First-principles data

A 2D sheet of trigonal YGaI (#164) (2 monolayers) was studied in HSE06+D3(BJ), where its calculated band-gap energy equals 0.00 eV.

Within HSE, the (100) surface of LaNi2GeN (Cmcm) (5.5 Å film) is found to have a calculated band-gap energy of 0.00 eV.

a (100)-oriented tetragonal Ag2HgGeTe4 surface (#121) (thickness t = 12.7 Å) was studied in HSE12s, where its calculated band-gap energy equals 1.18 eV.

Within HSE, Cu2CdTiSe2Te2 (Fmm2) is found to have a calculated band-gap energy of 1.06 eV.

Mo2SSe2Te (Cm) was studied in LDA, where its calculated band-gap energy equals 0.87 eV.

a (110)-oriented tetragonal Ti4MoIr5 surface (#123) (thickness t = 6.1 Å) was studied in HSE, where its calculated band-gap energy equals 0.00 eV.

Within HISS, hexagonal ZrAuIn (#186) is found to have a calculated band-gap energy of 0.00 eV.

Within r2SCAN+SOC, a (10-10)-oriented hexagonal Os2B3 surface (#194) (thickness t = 5.1 Å) is found to have a calculated band-gap energy of 0.00 eV.

tetragonal Zr4WGe3 (#140) was studied in HSE, where its calculated band-gap energy equals 0.00 eV.

a (100)-oriented orthorhombic Pb3SeTe2 surface (#59) (thickness t = 6.7 Å) was studied in HSE (remark: doubtful: the gap is so narrow that the bands may be crossed or inverted), where its calculated band-gap energy equals 0.13 eV.

Within HSE, a (010)-oriented monoclinic In4GaAs3Sb2 surface (#8) (thickness t = 8.7 Å) is found to have a calculated band-gap energy of 1.43 eV.

orthorhombic LaZnSi (#22) was studied in HSE, where its calculated band-gap energy equals 0.00 eV.

Within LDA, monoclinic Sr2GaTe4 (#11) is found to have a calculated band-gap energy of 0.00 eV.

Within LDA, a (010)-oriented monoclinic HgSbTeI surface (#8) (thickness t = 8.5 Å) is found to have a calculated band-gap energy of 0.97 eV.

A sheet of V2Sn3S10 (C2/m) (2 layers) was studied in HSE03 (remark: doubtful: the cells may be in different spin or electronic states, so their differences needn't come from the stated change), where its calculated band-gap energy equals 0.32 eV.

a (001)-oriented tetragonal TiNb4C4 surface (#87) (thickness t = 6.7 Å) was studied in HSE, where its calculated band-gap energy equals 0.00 eV.

The (100) surface of Rb2VCl3F (Immm) (8.4 Å film) was studied in HISS (remark: not the ground state; doubtful: the run may have ended in a false, metastable or unconverged electronic or spin state), where its calculated band-gap energy equals 0.00 eV.

Within HSE12, a (110)-oriented beta-TaNO surface (thickness t = 3.5 Å) is found to have a calculated band-gap energy of 3.19 eV. As measured, bulk TaNO (P21/c) has a band gap of 2.37 eV (powder, optical).

a (001)-oriented orthorhombic CaMgIn surface (#62) (thickness t = 13.1 Å) was studied in r²SCAN, where its calculated band-gap energy equals 0.00 eV.

HMgOF (Pmn21) was studied in GGA-PBEsol, where its calculated band-gap energy equals 4.89 eV.

Within r²SCAN, Sr3CaSe4 (Pm-3m) is found to have a calculated band-gap energy of 2.62 eV.

Within HSE, a (100)-oriented orthorhombic Ga2AlSb3 surface (#36) (thickness t = 13.0 Å) is found to have a calculated band-gap energy of 1.43 eV.

a (010)-oriented monoclinic IrCo5 surface (#8) (thickness t = 3.8 Å) was studied in HSE, where its calculated band-gap energy equals 0.00 eV.

Within LDA, orthorhombic Zr3S2 (#69) is found to have a calculated band-gap energy of 0.00 eV.